DFT results

Within r2SCAN+rVV10, In3PAs2 [C2221] (remark: doubtful: it includes the strain energy of another functional's geometry) is found to have a formation energy from the elements of -0.35 eV/atom.
Within LDA, orthorhombic Mg2Cd2S3Te [Pmmm] is found to have a volume of 20.4 A^3/atom.
rhombohedral Pb4ZnSe4S4 [R3m] was studied in PET-OMAD-S (machine-learned potential), where its compression modulus equals 33 GPa.
monoclinic Ga8ScCa [C2/m] (+0.75% [001]/[010] shear strain) was studied in PBEsol, where its computed bandgap equals 0.00 eV.
Within PBEsol, rhombohedral In2LuLaO6 [R32] (lattice parameters set to LaBiIn2O6 values) is found to have a computed minimum vertical band gap of 2.513 eV.
monoclinic TiZrHfN3 [C2/m] was studied in PBEsol, where its volume equals 10.9 A^3/atom.
wurtzite ZnTe was studied in PBE (remark: doubtful), where its direction-averaged optical dielectric constant equals 8.790. When ZnTe (F-43m) is measured, the electronic permittivity is 7.28.
Within LAK, zinc-blende SnC is found to have a volume of 16.6 A^3/atom.